At the DFT (r2SCAN) level, SrSnS2 in Fd-3m shows a volume of 26.5 Å³ per atom.

At the r2SCAN+rVV10 level, TaPdTe5 in Cmcm shows a volume of 28.1 Å³ per atom.

At the DFT (r2SCAN) level, BaCo₂Ge₂O₇ in Pnma shows a volume of 14.2 Å³ per atom.

At the DFT (r2SCAN) level, LuMgPd₂ in Fm3̄m shows a volume of 18.1 Å³ per atom.

According to DFT (r2SCAN), RhPdSi in P6̄2m has a volume of 13.8 Å³ per atom.

According to DFT (r2SCAN), ScCu₂Tl in Fm3̄m has a volume of 16.4 Å³ per atom.

According to DFT (r2SCAN), TlGaBi in P63/mmc has a volume of 27.4 Å³ per atom.

According to r2SCAN+rVV10, marcasite-type ruthenium diphosphide has a volume of 14.5 Å³ per atom. Measurements on it find a volume of 14.42 Å³/atom (diffraction).

At the DFT (r2SCAN) level, PbZrSe₃ in Pnma shows a volume of 26.5 Å³ per atom.

At the r2SCAN+rVV10 level, BaAs₃ in C2/m shows a volume of 27.4 Å³ per atom.

At the DFT (r2SCAN) level, RbTi₂O₂F₅ in Pmmm shows a volume of 14.9 Å³ per atom.

According to DFT (r2SCAN), CuBe2GaS4 in I-4 has a volume of 16.3 Å³ per atom.

According to r2SCAN+rVV10, K₂Cu₂PTe in Pmmn has a volume of 25.1 Å³ per atom.

At the r2SCAN+rVV10 level, Th2GeN2Se2 in R-3m shows a volume of 20.9 Å³ per atom.

At the DFT (r2SCAN) level, AgI in Cm shows a volume of 32.1 Å³ per atom. Experiment gives AgI (P6mm) a volume of 34.45 Å³/atom (diffraction).

According to DFT (r2SCAN), CoTaO₄ in P2/c has a volume of 10.0 Å³ per atom.

At the r2SCAN+rVV10 level, La₂GeI₂ in P3̄m1 shows a volume of 37.7 Å³ per atom. Experimentally, La2GeI2 (P-3m1) has a volume of 37.29 Å³/atom (diffraction).

At the DFT (r2SCAN) level, PbSnS₂ in Pmc2₁ shows a volume of 26.1 Å³ per atom.

At the r2SCAN+rVV10 level, Cs₂SCl₅ in P4/mmm shows a volume of 32.6 Å³ per atom.

At the r2SCAN+rVV10 level, Ga₂AsS₂ in P3̄m1 shows a volume of 22.5 Å³ per atom.

At the DFT (r2SCAN) level, SrPt₂Zn₃ in P6/mmm shows a volume of 18.4 Å³ per atom.

At the DFT (r2SCAN) level, Sm2AlGe2 in Immm shows a volume of 22.4 Å³ per atom.

According to DFT (PBEsol), LaY₃ in Cmcm has a volume of 32.2 Å³ per atom.

At the DFT (r2SCAN) level, Ni₃PbBiS₂ in R3̄m shows a volume of 18.0 Å³ per atom.

At the r2SCAN+rVV10 level, Cs3GeI3Br2 in Cmcm shows a volume of 45.6 Å³ per atom.

At the DFT (PBEsol) level, Y₂Mg₃Pd in P4/mmm shows a volume of 23.6 Å³ per atom.

According to DFT (r2SCAN), niobium pentoxide (Nb₂O₅) in Pbam has a volume of 12.3 Å³ per atom. Experimentally, Nb2O5 (C2/c) has a volume of 11.91 Å³/atom (diffraction).

According to rev-vdW-DF2, Na₂CuP in Cmcm has a volume of 19.5 Å³ per atom. Measurements on it find a volume of 20.05 Å³/atom (diffraction).

At the r2SCAN+rVV10 level, monoclinic sodium antimony disulfide in C2/c shows a volume of 23.6 Å³ per atom. In experiments on NaSbS2 (P-1), the volume is 23.95 Å³/atom (diffraction).

At the r2SCAN+rVV10 level, BaCN2 in Pnnm shows a volume of 19.1 Å³ per atom.

According to r2SCAN+D4, rhombohedral antimony selenide has a volume of 27.4 Å³ per atom. When Sb2Se3 (Pnma) is measured, the volume is 27.09 Å³/atom (diffraction).

At the r2SCAN+rVV10 level, LaY₂SnPo₂ in P3̄m1 shows a volume of 32.7 Å³ per atom.